Within r²SCAN, NpNi (Fd-3m) is found to have a calculated band gap of 0.08 eV.

Within HSE06, SrAl<sub>2</sub>As<sub>2</sub> (P6<sub>3</sub>/mmc) is found to have a calculated band gap of 0.67 eV.

CrTi<sub>4</sub>Se<sub>8</sub> (C2/m) was studied in r²SCAN, where its calculated band gap equals 0.00 eV.

Rb<sub>2</sub>PdC<sub>2</sub> (P-3m1) was studied in r²SCAN, where its calculated band gap equals 1.73 eV. Experimentally, it has an optical gap of 2.77 eV (at the absorption edge's inflection point, at an unstated temperature, by diffuse reflectance, on a powder).